Within HSE06+D3, rhombohedral selenium in R-3 (at p = 8 GPa) is found to have an atomic volume of 21.2 Å³/atom. Experimentally, Se (R-3) at ambient pressure has a volume of 27.51 Å³/atom (diffraction).